Q: What does r²SCAN give for In2AgNa3 [Fd-3m, no. 227]?
A: The energy of formation is -0.20 eV per atom.

Task: estimate the r²SCAN result for SrIrGa3 [Cmcm].
Answer: energy of formation -0.58 eV per atom

Task: estimate the r2SCAN+rVV10 result for VCsOF3 [Pbam, no. 55].
Answer: energy of formation -3.13 eV per atom

Task: estimate the r2SCAN+rVV10 result for Hg4Te3S [P-43m, no. 215].
Answer: energy of formation -0.15 eV per atom

Q: What does r2SCAN+rVV10 give for CrTe3 [P21/c, no. 14]?
A: The energy of formation is -0.28 eV per atom.

Q: What does r2SCAN+rVV10 give for Sr4AlTi2NbO12 [I4/mmm]?
A: The energy of formation is -3.44 eV per atom.

As measured, Al2Sc (Fd-3m) has a formation enthalpy of -141.6 kJ/mol (reaction calorimetry).
Task: estimate the r²SCAN result for Al2Sc [Cmmm, no. 65].
Answer: energy of formation -0.46 eV per atom

Task: estimate the r²SCAN result for MoTa7Li8O24 [Cm, no. 8].
Answer: energy of formation -2.74 eV per atom

Q: What does r²SCAN give for Hf7SrO15 [P-1, no. 2]?
A: The energy of formation is -3.70 eV per atom.

Q: What does r2SCAN+rVV10 give for Sr3Ga3TaSi2O14 [P321]?
A: The energy of formation is -2.97 eV per atom.

Q: What does r²SCAN give for InPtLi2 [F-43m, no. 216]?
A: The energy of formation is -0.63 eV per atom.

Task: estimate the r²SCAN result for Zn56CdMg7O64 [Cm, no. 8].
Answer: energy of formation -1.76 eV per atom

Q: What does r2SCANh give for Ta12Bi3SbO36 [Cm, no. 8]?
A: The energy of formation is -2.77 eV per atom.

Measurements on Li2C2 (Immm) find a formation enthalpy of -59.4 kJ/mol, or -0.154 eV per atom (give or take 0.022, at 298 K, from the heat of hydrolysis).
Task: estimate the r2SCAN+rVV10 result for Li2C2 [Immm, no. 71].
Answer: energy of formation -0.07 eV per atom

Task: estimate the r²SCAN result for In2CuPS2 [I-4m2, no. 119].
Answer: energy of formation -0.54 eV per atom

Task: estimate the GGA-PBEsol result for RhSc3O [Cmcm, no. 63].
Answer: energy of formation -1.64 eV per atom

Task: estimate the r2SCAN+U result for TaTi8AlCa10Si10O50 [P-1, no. 2].
Answer: energy of formation -3.37 eV per atom

Task: estimate the GGA-PBEsol result for Sn3Zr5C [P63/mcm, no. 193].
Answer: energy of formation -0.77 eV per atom

Q: What does r2SCAN+rVV10 give for CdAsP [I212121, no. 24]?
A: The energy of formation is -0.13 eV per atom.

Task: estimate the LDA result for SnCuPt2 [I4/mmm, no. 139].
Answer: energy of formation -0.35 eV per atom

Task: estimate the r²SCAN result for AlPt6La2 [R-3m, no. 166].
Answer: energy of formation -1.03 eV per atom

Task: estimate the HSE result for Ag2CdSiS4 [Pmn21].
Answer: energy of formation -0.58 eV per atom

Task: estimate the r²SCAN result for Pt7Er [Fm-3m, no. 225].
Answer: energy of formation -0.56 eV per atom

Task: estimate the r²SCAN result for MgHgZn2S4 [I-4].
Answer: energy of formation -0.95 eV per atom